DFT results

When TcSnO₄ (space group I4₁md) is calculated with HSE06, the calculated least direct gap is 2.48 eV.
We ran r2SCAN on BaHg₂As₂O₈ (space group P2₁/c) and found that its bulk modulus is 38 GPa.
When Fe₆Co₇Ni₁₀Si₇O₄₀ (space group P1) is calculated with r2SCAN, the volume is 10 Å³/atom.
Experimentally, MnSe (cubic, Fm-3m) has a formation enthalpy of -155.6 kJ/mol (298 K). When manganese(II) selenide (MnSe) (space group P6₃mc) is calculated with r2SCAN+rVV10, the formation energy is -0.9 eV/atom.
We ran r2SCAN on In₆Nb₃Si (space group P4̄2₁m) (remark: the magnetic order is undecided) and found that its magnetic moment is 0.0 μB/atom.
We ran r2SCAN on the (011) facet of lautite (CuAsS) (space group Pnma) and found that its surface energy is 0.5 J/m2.
When La₂SrTe₄ (space group I4̄2d) is calculated with r2SCAN, the magnetic moment is 0.0 μB/atom.
We ran r2SCAN on BeMgH₄ (space group Cmcm) and found that its mean energy to give off all its H2 is 0.54 eV per molecule and its mass that it can give off as H2 is 10.80 %.
We ran r2SCAN on Ti2NbAl2 (space group Imm2) (remark: the magnetic order is undecided) and found that its magnetic moment is 0.1 μB/atom.
When CrMg₂O₄ (space group Pbcm) is calculated with r2SCAN, the formation energy is -2.4 eV/atom.
We ran r2SCAN on the (401) surface of NiTi6N7 (space group C2/m) and found that its surface energy is 1.4 J/m2.
When TcSrAs₂ (space group Imm2) is calculated with r2SCAN, the formation energy is -0.7 eV/atom.
When Cu₂TaSrAs₃ (space group P222₁) is calculated with r2SCAN+rVV10, the magnetic moment is 0.0 μB/atom.
We ran r2SCAN+rVV10 on Be₂Zn₂MgTe₅ (space group P222₁) and found that its volume is 27 Å³/atom.
We ran r2SCAN+rVV10 on VAu5BeSb3 (space group Cm) and found that its magnetic moment is 0.0 μB/atom.
In the lab, Fe3O4 (inverse spinel, Fd-3m) shows a density of 5.197 g/cm³. When ferroferric oxide (Fe₃O₄) (space group Imma) is calculated with r2SCAN+U, the density is 5.11 g/cm³.
We ran the learned potential PET-MAD, at its own relaxed structure and not DFT's on Nb₅N₄ (space group C2) and found that its volume in a learned potential, at its own relaxed structure is 12.51 Å³ per atom, its formation energy in a learned potential, at its own relaxed structures is -1.103 eV per atom and its energy above rivals in a learned potential, at its own relaxed structures is 130 meV per atom.
We ran HSE06 on Ba3CaO4 (space group Amm2) and found that its calculated band gap is 3.8 eV.
We ran r2SCAN on NiCs₂Se₃ (space group C2/m) (nonmagnetic calculation) and found that its density is 4.62 g/cm³ and its cohesive energy is 3.16 eV/atom.
When RuCrSr₂O₆ (space group R3̄) is calculated with r2SCAN, the density is 6.02 g/cm³, the energy above competing phases is -48 meV/atom and the cohesive energy is 5.46 eV/atom.
When GeSi3O8 (space group Cc) is calculated with r2SCAN, the volume is 12 Å³/atom.
We ran r2SCAN on HfMn₃SrN₅ (space group Cmcm) and found that its formation energy is -1.0 eV/atom.
We ran r2SCAN on a (112̄)-oriented MoScO₄F surface (space group C2/c) and found that its surface energy is 0.5 J/m2.
We ran r2SCAN+rVV10 on a (311)-oriented rock-salt lead(II) selenide surface and found that its surface energy is 0.5 J/m2.
We ran r2SCAN on Co₇Ge (space group Cmcm) and found that its magnetic moment is 1.6 μB/atom.
When Ta₂ZrN₂ (space group R3̄m) is calculated with PBEsol, the shear modulus is 124.5 GPa and the Young's modulus is 326 GPa.
When Fe3RhO6 (space group R3) is calculated with r2SCAN+U, the density is 5.91 g/cm³ and the energy above competing phases is 20 meV/atom.
When InCsI4 (P21/c) is measured, the volume is 47.41 Å³/atom (diffraction). When InCsI₄ (space group P2₁/c) is calculated with HSEsol, the volume is 47 Å³/atom.
When GaBe₂CuTe₄ (space group I4̄) is calculated with r2SCAN, the magnetic moment is 0.0 μB/atom.
We ran PBEsol+DMFT at 600 K with a fixed double counting, paramagnetic on HfTiCrMn3 (space group P63mc) and found that its paramagnet's gap by DMFT is 0.0 eV, its mass enhancement by DMFT is 1.84, its electronic heat capacity coefficient γ by DMFT, per formula unit is 42.3 mJ/(mol K²), its largest instantaneous local moment along one axis by DMFT is 2.30 μB and its paramagnet's largest lasting local moment along one axis by DMFT is 0.95 μB.
We ran r2SCAN on MgPtSn2 (space group R3m) and found that its magnetic moment is 0.0 μB/atom.
We ran r2SCAN+rVV10 on AlGeTe (space group R-3m) and found that its volume is 28 Å³/atom.